DFT results

1. hexagonal SrLiAs (strontium lithium arsenide) in #194: DFT-r2SCAN V/N 23.7 A^3/atom [experiment: SrLiAs (Pnma): volume 23.13 Å³/atom (295 K, diffraction)]
2. monoclinic ordered ZrCuSi0.75Ge0.25 in #6: DFT-r2SCAN formation energy from the elements -0.70 eV atom⁻¹